First-principles data

## (100) orthorhombic Li$_2$VAlO$_4$ surface (space group Pmmn), 8.1 Å thick film
r²SCAN+D3(BJ)-ATM results
max. atomic spin moment m$_s$: 1.448 μB

## tetragonal Li$_2$FeNiO$_4$ (space group I$\bar{4}$m2)
LDA results
max. atomic spin moment m$_s$: 2.147 μB

## SiC (space group P3m1), neutral Si interstitial, 40-atom cell
vdW-DF-cx results
max. atomic spin moment m$_s$: 0.001 μB

## NiPS3 (space group C2/m), sheet, 1 layer
r²SCAN results
remark: not the ground state
max. atomic spin moment m$_s$: 1.412 μB

## tetragonal ordered Ge$_{0.25}$Si$_{0.75}$ (space group P$\bar{4}$m2), $\mathrm{V_{Si}}$ (q = 0) defect (next to 4 Si), cell size N$_{atoms}$ = 64
HSE results
max. atomic spin moment m$_s$: 0.082 μB

## monoclinic HfSi$_2$N$_4$ (space group Cc), $\mathrm{C_{N}}$ defect (site 1 of 4), sublattice concentration 1/16
RPBE results
max. atomic spin moment m$_s$: 0.191 μB

## Pb2HfZrO6 (space group R3m), neutral H interstitial, 30-atom cell
GGA-PBEsol results
remark: doubtful
max. atomic spin moment m$_s$: 0.363 μB

## monoclinic ordered Ge$_{0.75}$Si$_{0.25}$O$_2$ (space group P2/m), $\mathrm{N_{O}}$ defect (site 3 of 4), 6.25% N doping
GGA-PBE results
remark: doubtful
max. atomic spin moment m$_s$: 0.573 μB

## rhombohedral KNiP$_3$O$_9$ (space group R3)
GGA-PBE results
max. atomic spin moment m$_s$: 1.654 μB

## triclinic CsCrAsPTe$_7$ (space group P1)
PW91 results
max. atomic spin moment m$_s$: 3.009 μB

## La5LuO9 (space group Cm), N substituting for O (site 2 of 9), 11.1% N
GGA-PBEsol results
remark: doubtful
max. atomic spin moment m$_s$: 0.489 μB

## rhombohedral Ga$_3$AlP$_2$As$_2$ (space group R3m), $\mathrm{P_{i}}$ (q = 0) defect, cell size N$_{atoms}$ = 32
MS2 results
max. atomic spin moment m$_s$: 0.206 μB

## monoclinic LaYNb$_2$O$_8$ (space group C2), $\mathrm{La_{i}}$ (q = 0) defect, cell size N$_{atoms}$ = 24
GGA-PBE results
max. atomic spin moment m$_s$: 0.302 μB

## rhombohedral TiIn$_3$O$_6$ (space group R3)
PBE+rVV10L results
max. atomic spin moment m$_s$: 0.330 μB

## rhombohedral GeCr$_2$SiTe$_6$ (space group R3)
r²SCAN+rVV10 results
max. atomic spin moment m$_s$: 3.246 μB

## rhombohedral ordered Mg$_{0.5}$Hg$_{0.5}$S (space group R3m), $\mathrm{N_{S}}$ defect (next to 1 Hg and 3 Mg), +1.5% biaxial strain in the (0001) plane (cubic {111}), 25% N substitution
AM05 results
remark: doubtful: differences from other cells or methods may come from unequal k-meshes, smearings or other settings
max. atomic spin moment m$_s$: 0.771 μB

## orthorhombic Cr$_2$SiO$_4$ (space group Fdd2)
GGA-PBEsol results
max. atomic spin moment m$_s$: 3.509 μB

## 4H-GeC, $\mathrm{V_{C}}$ (q = 0) defect (site 1 of 2), 32-atom simulation cell, -2% equibiaxial strain parallel to (0001)
LDA results
max. atomic spin moment m$_s$: 0.000 μB

## hexagonal ordered Ge$_{1.5}$Si$_{1.5}$N$_4$ (space group P$\bar{6}$), $\mathrm{V_{Ge}}$ (q = 0) defect, cell size N$_{atoms}$ = 28
GGA-PBEsol results
remark: doubtful
max. atomic spin moment m$_s$: 0.318 μB

## (100) O'3-NaNiO$_2$ surface (space group C2/m), 5.0 Å thick film
GGA-PBEsol results
max. atomic spin moment m$_s$: 0.617 μB

## rhombohedral VS$_2$O$_8$ (space group R3)
GGA-PBE results
max. atomic spin moment m$_s$: 1.035 μB

## (010) orthorhombic MgCoF$_4$ surface (space group Cmmm), 9.9 Å thick film
GGA-PBEsol results
max. atomic spin moment m$_s$: 2.640 μB

## CrO$_2$, thin (001)-oriented layer, approximately 7 Å thick
GGA-PBE results
max. atomic spin moment m$_s$: 2.714 μB

## orthorhombic Ni$_3$PtPd$_2$Au$_2$ (space group Fmm2)
GGA-PBE results
max. atomic spin moment m$_s$: 0.723 μB

## orthorhombic CrI$_2$ (space group Cmc2$_1$), two-dimensional structure, 1-layer slab
r²SCAN+rVV10 results
max. atomic spin moment m$_s$: 3.836 μB

## rhombohedral Ag$_2$Ti$_3$TeP$_6$O$_{24}$ (space group R3), $\mathrm{Ti_{i}}$ (q = 0) defect, cell size N$_{atoms}$ = 36
GGA-PBEsol results
remark: doubtful
max. atomic spin moment m$_s$: 0.912 μB

## O3-NaCrO2 (space group R-3m)
GGA-PBEsol results
remark: not the ground state
max. atomic spin moment m$_s$: 2.827 μB

## double perovskite Sr$_2$NiMoO$_6$ (space group I4/m)
GGA-PBE results
max. atomic spin moment m$_s$: 1.606 μB
measured: ordered moment 1.92 μB (for Ni, 2 K, neutron powder diffraction)

## HfTiVN3 (space group Imm2), (010) surface, 8.7 Å film
optB88-vdW results
remark: doubtful
max. atomic spin moment m$_s$: 0.823 μB

## rhombohedral LiRuF$_6$ (space group R$\bar{3}$)
r²SCAN results
max. atomic spin moment m$_s$: 2.214 μB

## rhombohedral ScBi$_2$FeO$_6$ (space group R3)
AM05+U results
remark: not the ground state
max. atomic spin moment m$_s$: 4.259 μB

## CrBr3 (space group R-3), sheet, 1 layer
LDA results
max. atomic spin moment m$_s$: 2.773 μB